When tetragonal ordered Sc0.8Al0.2N (#139) is calculated with PET-OMAD-S (machine-learned potential), the volume is 10.7 Å³ per atom.

We ran DFT-LDA on KCdSb (P4/nmm) and found that its volume is 29.5 Å³ per atom.

We ran SevenNet-l3i5 (machine-learned potential) on layered perovskite Ta2SrLi2O7 (#139) and found that its volume is 12.3 Å³ per atom. As measured, it has a volume of 11.83 Å³/atom (diffraction).

We ran DFT (PBEsol) on trigonal Ta2HfO6 (#164) and found that its volume is 10.1 Å³ per atom.

When tetragonal Hf2SnBa3O9 (#123) is calculated with MACE-MPA-0 (machine-learned potential), the volume is 14.8 Å³ per atom.

We ran PBE+U on cubic SnNF (#216) and found that its volume is 12.4 Å³ per atom.

We ran DFT (PBEsol) on orthorhombic Ti2LaKO6 (#38) (-2% (001) biaxial strain) and found that its volume is 11.5 Å³ per atom.

We ran SevenNet-0 (machine-learned potential) on moncheite (PtTe2) and found that its volume is 26.4 Å³ per atom. When PtTe2 (P-3m1) is measured, the volume is 24.43 Å³/atom (diffraction).

When HfTi3CN (Amm2) is calculated with DFT (PBE), the volume is 13.6 Å³ per atom.

We ran optB88-vdW on Ag3AuCl4 (P-43m) and found that its volume is 27.5 Å³ per atom.

When cubic Zr2SrBaO6 (#225) is calculated with DFT (PBEsol), the volume is 14.4 Å³ per atom.

When Ir2Co3Ni (C2/m) (+2.4% uniaxial strain along [001]) is calculated with SevenNet-0 (machine-learned potential), the volume is 12.2 Å³ per atom.

We ran PET-MAD-S 1.6 (machine-learned potential) on Ni3PtSi4 (Pm) and found that its volume is 12.8 Å³ per atom.

When SnWO5 (Pm) (+0.5% biaxial strain in the (001) plane) is calculated with PET-OMat-S (machine-learned potential), the volume is 14.4 Å³ per atom.

When SeS2 (C2) (at 1 GPa) is calculated with PET-MAD-S 1.6+D3(BJ) (machine-learned potential), the volume is 23.9 Å³ per atom.

When NiPdSi2 (Pmc21) is calculated with PET-OMat-S (machine-learned potential), the volume is 13.5 Å³ per atom.